Computed values

With DFT (PBEsol), we obtain for CdHgZn3S5 (Pm) an average volume per atom of 21.5 Å3/atom.
Calculations on TiCs2ClBr5 (I4mm, #107) with DFT (PBEsol) yield an average volume per atom of 32.8 Å3/atom.
With DFT (PBEsol), we obtain for Fe2Pt2PdNi2 (C2/m) an average volume per atom of 12.8 Å3/atom.
With r2SCAN+rVV10, we obtain for AuCu3-type Tl3Yb an average volume per atom of 26.3 Å3/atom.
With DFT (PBEsol), we obtain for ScAsS4 (I-4, #82) (remark: doubtful: it relaxed to a cell whose proportions differ from the given one's by over 8%) an average volume per atom of 23.4 Å3/atom.
Calculations on FeCo (Pm-3m, #221) with MEAM (force field) yield an average volume per atom of 11.7 Å3/atom. When FeCo (Pm-3m) is measured, the volume is 11.66 Å³/atom (diffraction).
Calculations on Pb4Ir (P4/nbm, #125) with LAK yield an average volume per atom of 29.5 Å3/atom.
Calculations on Zr2O (P-3m1, #164) with DFT (PBEsol) yield an average volume per atom of 15.7 Å3/atom.